AlSe (R-3m) | DFT-LDA | average volume per atom: 23.9 A^3/atom
Ti6Cd2Cu (Fmmm) | DFT (PBEsol) | average volume per atom: 16.7 A^3/atom
MnGa2Al6 (P-62m) | r2SCAN-L | average volume per atom: 15.4 A^3/atom
TiPt2S2Se4 (P3m1), -1% isotropic strain within the (0001) plane | rVV10 | average volume per atom: 21.3 A^3/atom
SrPtSb-type BaPtAs | OFR2 | average volume per atom: 25.4 A^3/atom
platinous sulfide (P42/m) | GFN1-xTB (tight binding) | average volume per atom: 17.8 A^3/atom; vs measured: PtS (P42/mmc): volume = 18.36 Å³/atom (diffraction)
Zr4PdPtSi4 (C2/m) | r2SCAN+SOC | average volume per atom: 16.9 A^3/atom
Al3GaSnSb2Te (Cm) | PBEsol0+SOC | average volume per atom: 28.9 A^3/atom